DFT results

| formula | space group | system | method | computed direct gap E_g,dir [eV] | experimental value |
|---|---|---|---|---|---|
| tetragonal ordered Si0.125Ge0.875 | P-4m2 | under uniaxial strain of +3% in the [001] direction | DFT-HSE06 | 0.837 | - |
| low-temperature monoclinic BaBiO3 | P21/c | - | DFT-HSE06 | 1.586 | - |
| monoclinic ordered Pb2ZnSe1.5Te1.5 | C2/m | P = 3 GPa | DFT-HSE06 | 0.992 | - |
| trigonal HfPt2S6 | P-31m | - | PBE0 | 2.808 | - |
| tetragonal PbO | - | - | PBE0-1/3 | 4.475 | smallest direct gap = 2.84 eV (300 K, optical absorption) |
| Sr3V2O8 | R-3m | - | rSCAN | 4.173 | band gap = 3.45 eV (powder, 295 K, UV-visible diffuse reflectance) |
| In2Ga3As5 | Imm2 | - | evGW0@r2SCAN | 0.873 | Ga0.6In0.4As (alloy, F-43m): band gap = 0.9 eV (polycrystal, direct, n-type, extrapolated to 0 K, optical absorption) |
| orthorhombic Li2HgGeS2Se2 | Fmm2 | (001)-plane biaxial strain: -2% | DSH | 2.813 | - |